DFT results

According to DFT-r2SCAN, Co9H [P-3m1] has a volume of 10.0 Å³ per atom.
At the r2SCANh level, Sr2SiS4 [P2_1/m] shows a volume of 24.6 Å³ per atom.
According to r2SCAN+rVV10, ReLiRbCl6 [Pmmm] has a volume of 26.8 Å³ per atom.
According to r2SCAN+rVV10, Ga4B9N9S4 [R-3m] has a volume of 13.4 Å³ per atom.
At the DFT-r2SCAN level, Mn3LiTe4 [R-3m] shows a volume of 24.4 Å³ per atom.
According to r2SCAN+rVV10, CuVCl3 [P-6c2] has a volume of 20.3 Å³ per atom.
At the DFT-r2SCAN level, LiInS2 [Fd-3m] shows a volume of 18.8 Å³ per atom. In the lab, LiInS2 (Pna21) shows a volume of 22.43 Å³/atom (diffraction).
At the r2SCANh level, ScAuO2 [R-3m] shows a volume of 13.7 Å³ per atom.
According to r2SCAN+U, CrKF4 [Cmcm] has a volume of 14.9 Å³ per atom.
According to DFT-r2SCAN, Zn15Mn2Ce2 [R-3m] has a volume of 16.2 Å³ per atom.
At the DFT-PBE level, MnTiNaH6 [F-43m] shows a volume of 7.1 Å³ per atom.
According to DFT-PBE, BiMnKTe [Cmmm] has a volume of 32.9 Å³ per atom.
At the DFT-r2SCAN level, CsCoFeO4 [I-4] shows a volume of 19.7 Å³ per atom.
According to DFT-r2SCAN, Co2KTe2 [Cmmm] has a volume of 25.3 Å³ per atom.
At the DFT-r2SCAN level, Mn2SnSe4 [C2/m] shows a volume of 24.8 Å³ per atom.
At the DFT-r2SCAN level, BiBa2Cs2I3 [R-3m] shows a volume of 52.4 Å³ per atom.
According to DFT-r2SCAN, MoCr2AsO8 [Immm] has a volume of 10.0 Å³ per atom.
According to r2SCAN+rVV10, PbSrO2 [Cc] has a volume of 17.5 Å³ per atom.
According to DFT-r2SCAN, OsNi2Ta2 [I4/mmm] has a volume of 14.1 Å³ per atom.
According to r2SCAN+U, FeVO3 [Cmcm] has a volume of 14.4 Å³ per atom.
At the DFT-r2SCAN level, TiBrCl [C2/m] shows a volume of 23.8 Å³ per atom.
At the DFT-r2SCAN level, ZnMoO4 [I-4] shows a volume of 24.9 Å³ per atom. Experimentally, ZnMoO4 (P-1) has a volume of 14.27 Å³/atom (diffraction).
According to r2SCANh, Ba2CdS3 [Pnma] has a volume of 28.3 Å³ per atom. Experimentally, Ba2CdS3 (Pnma) has a volume of 27.77 Å³/atom (diffraction).
At the DFT-r2SCAN level, Ga6La [P4/nbm] shows a volume of 20.3 Å³ per atom.
At the DFT-PBE level, CsTlI4 [P6222] shows a volume of 75.6 Å³ per atom.
According to DFT-r2SCAN, NiScB4 [Cmmm] has a volume of 8.7 Å³ per atom. In the lab, NiScB4 (Pbam) shows a volume of 8.84 Å³/atom (diffraction).
According to DFT-PBE, Os2Th [P6_3/mmc] (NM calculation) has a volume of 19.2 Å³ per atom. As measured, Os2Th (Fd-3m) has a volume of 19.13 Å³/atom (diffraction).
At the r2SCANh level, YLiS2 [Pmmn] shows a volume of 20.7 Å³ per atom.
According to DFT-PBE, PtYb [P6_3/mmc] has a volume of 23.9 Å³ per atom. When PtYb (Pnma) is measured, the volume is 20.63 Å³/atom (diffraction).
According to DFT-r2SCAN, MnO2H [C2/m] has a volume of 9.0 Å³ per atom. Experiment gives MnO2H (Pnma) a volume of 8.72 Å³/atom (diffraction).
According to HSE06+D3, SnInAgSe4 [I-4] has a volume of 26.7 Å³ per atom.
According to DFT-r2SCAN, MnCuNaS2 [P2_1/m] has a volume of 18.2 Å³ per atom.